Computed values

crystal, symmetry, system, measured, theory, result
half-Heusler HfPdSn, F-43m, -, -, GLLB-SC, direction-averaged hole mass m_h (harmonic mean) 0.492 m_e
HfTaC2, #164, -, -, SevenNet-l3i5 (machine-learned potential), elastic constant C44 103.5 GPa; ν (Hill average) 0.273; v_L (polycrystal) 5.990 km/s; v_t (polycrystal) 3.345 km/s; elastic Debye temperature θ_D 477.2 K
B2AsSb, #160, at 8 GPa, -, LDA, V/N 15 Å³/atom
TiCu, #123, on the lattice of TiGa, -, PBEsol, resistivity–mean free path product in the basal plane 4.963 10⁻¹⁶ Ω m²; c-axis resistivity scaling figure of merit (ρ_0λ) 7.677 10⁻¹⁶ Ω m²
wurtzite BN, -, +1.5% shear strain between [11-20] and [0001], -, PET-OMAD-S (machine-learned potential), strain energy per atom 1.266 meV/atom; σ_shear 4.640 GPa
CsAu3Te2, P-3m1, on the lattice of CsAu3Se2, -, SCAN, direction-averaged hole mass m_h (harmonic mean) 0.483 m_e
fcc Al, -, +0.8% biaxial strain in the (111) plane, "unstrained Al (Fm-3m): plasma energy = 12.5 eV (298 K, intraband Drude strength, optical), plasma energy = 14.76 eV (Drude fit to measurements, epsilon infinity taken as 1), product of resistivity and mean free path = 7.6 10⁻¹⁶ Ω m² (single crystal, by Fuchs' model, residual resistivity against thickness); unstrained Al (fcc, Fm-3m): plasma energy = 14.75 eV (optical)", LDA, density of electronic states g(E) within roughly 0.2 eV on either side of the Fermi level 0.385 states/eV per atom; mean Fermi velocity ⟨v_F⟩ 14.95 10⁵ m/s; intraband plasma frequency ω_p (isotropic average) 12.60 eV; free-carrier plasma energy in the ab plane 12.66 eV; ω_p ∥ c 12.48 eV; directionally averaged resistivity–mean free path product 4.907 10⁻¹⁶ Ω m²
Cu3Au-type TaIr3, -, -, volume = 14.70 Å³/atom (diffraction), optB88-vdW, V/N 15 Å³/atom
AlB2-type TaB2, #191, -2% biaxial strain in the (11-20) plane, "unstrained TaB2 (AlB2 type, P6/mmm): a = 3.098, c = 3.241 Å; unstrained TaB2 (hexagonal, P6/mmm): density = 12.54 g/cm³ (theoretical density from lattice)", PBEsol, cell parameter a 3.051 Å; length of lattice vector c 3.215 Å; mass density 12.78 g/cm^3; mean NN distance 1.955 Å; minimum first-shell distance around Ta 2.375 Å; longest Ta–neighbour distance in the first coordination sphere 2.406 Å
antiperovskite Ca3NSb, -, -2% biaxial strain in the (111) plane, unstrained Ca3NSb (Pm-3m): volume = 22.87 Å³/atom (diffraction), PBE+D4, V/N 22 Å³/atom
MoTaNbC3, #107, -, -, PBEsol, lowest Γ-point phonon frequency excluding acoustic modes (imaginary reported as negative) 134.8 cm-1
WTiN, Pmn21, on the lattice of ZrTiN, -, BLYP, density of electronic states g(E) within roughly 0.2 eV on either side of the Fermi level 0.744 states/eV per atom
delafossite CuAlO2, #166, -, -, BLYP, elastic constant C33 480.2 GPa; elastic constant C44 31.34 GPa; ν (Hill average) 0.292; v_L (polycrystal) 6.983 km/s; v_t (polycrystal) 3.785 km/s; elastic Debye temperature θ_D 571.0 K
cubic TiC, -, at 3 GPa, "TiC (Fm-3m) at ambient pressure: longitudinal speed of sound = 10.12 km/s (ceramic, ultrasonic pulse-echo), transverse speed of sound = 6.1 km/s (ceramic, 96% dense, pulse-echo ultrasonic), Debye temperature = 845 K (calorimetric, per gram-atom basis, average or preferred value, low-temperature heat capacity)", PET-OMAD-S (machine-learned potential), v_L (polycrystal) 9.921 km/s; v_t (polycrystal) 5.549 km/s; elastic Debye temperature θ_D 859.6 K
rock-salt LiBr, Fm-3m, -, "Poisson's ratio = 0.259 (rock salt, 300 K, Hill average of single-crystal elastic constants, ultrasonic pulse), longitudinal speed of sound = 3.613 km/s (rock salt, 300 K, Hill average of single-crystal elastic constants, ultrasonic pulse), transverse speed of sound = 2.059 km/s (rock salt, 300 K, Hill average of single-crystal elastic constants, ultrasonic pulse), Debye temperature = 340 K (from measurements near half the Debye temperature)", PBEsol, ν (Hill average) 0.230; v_L (polycrystal) 3.869 km/s; v_t (polycrystal) 2.292 km/s; elastic Debye temperature θ_D 279.4 K
CaTa2O6, #162, -, "CaTa2O6 (phase not stated): static permittivity = 21.2 (ceramic, sintered at 1600 C)", PBEsol, ε(0) 20
half-Heusler ZrNiSn, #216, -, thermal conductivity = 8.8 W/(m K) (300 K), PBEsol, lowest Γ-point phonon frequency excluding acoustic modes (imaginary reported as negative) 198.9 cm-1; direction-averaged lattice contribution to the thermal conductivity at 300 K 16.91 W/m·K; directionally averaged lattice thermal conductivity at 300 K without isotope scattering 18.50 W/m·K
CsCl-type ScRu, -, -, -, PBE, density of electronic states g(E) within roughly 0.2 eV on either side of the Fermi level 0.878 states/eV per atom; mean Fermi velocity ⟨v_F⟩ 5.412 10⁵ m/s
rocksalt LuS, #225, -, a = 5.348 Å (diffraction), PBEsol, cell parameter a 5.314 Å; mass density 9.163 g/cm^3; mean NN distance 2.657 Å; mean separation ⟨d⟩ between lutetium and its 6 closest neighbors 2.657 Å
TaMoN2, #25, -, -, r²SCAN, V/N 10 Å³/atom
zincblende AlP, -, -1.5% biaxial strain in the (001) plane, -, PBE, strain energy per atom 3.839 meV/atom; mean in-plane normal stress in the tension-positive convention -1.995 GPa
Ta2MoCN2, #38, -, -, PBEsol, intrinsic resistivity at 300 K 15 micro-ohm cm
rock-salt AgCl, Fm-3m, started as rocksalt, "shear modulus = 7.099 GPa (face centered cubic), Young's modulus = 20 GPa, C11 = 60.5 GPa (single crystal), C12 = 35.8 GPa (295 K), C44 = 6.25 GPa (single crystal, 293 K, ultrasonic), Poisson's ratio = 0.41 (cerargyrite)", PBEsol, modulus of rigidity (Hill average) 7.82 GPa; E_Hill 22.42 GPa; elastic constant C11 78.08 GPa; elastic constant C12 46.24 GPa; elastic constant C44 4.64 GPa; ν (Hill average) 0.434
Pb2MoWO8, #82, -, -, LDA, bulk elastic modulus 85 GPa
YTaO4, #119, -, -, PBE, direction-averaged hole mass m_h (harmonic mean) 2.886 m_e
chalcopyrite NaPN2, #122, -, -, PET-OMAD-S (machine-learned potential), direction-averaged lattice contribution to the thermal conductivity at 300 K 15.32 W/m·K; κ_ph(300 K) perpendicular to the c axis 16.82 W/m·K; phonon thermal conductivity along the c-axis at 300 K 12.32 W/m·K; directionally averaged lattice thermal conductivity at 300 K without isotope scattering 15.33 W/m·K
InGaN2, #160, -0.5% uniaxial strain along [0001], -, PET-OMAD-S (machine-learned potential), V/N 13 Å³/atom
WMo2Pt, #123, -, -, PET-OMat-S (machine-learned potential), elastic constant C44 157.1 GPa; ν (Hill average) 0.336; v_L (polycrystal) 5.038 km/s; v_t (polycrystal) 2.504 km/s; elastic Debye temperature θ_D 334.3 K
CuWAl6, #123, -, -, EAM (force field), elastic constant C44 43.75 GPa; ν (Hill average) 0.325; v_L (polycrystal) 4.973 km/s; v_t (polycrystal) 2.532 km/s; elastic Debye temperature θ_D 333.7 K
HfZrC2, #129, 2 + 2 superlattice, -, PBEsol, intrinsic resistivity at 300 K 16 micro-ohm cm
γ-CuI, #216, -, volume = 29.08 Å³/atom (diffraction), PET-OMat-S (machine-learned potential), V/N 28 Å³/atom
Ga3BAs4, P-43m, -, -, PBE+D4, V/N 20 Å³/atom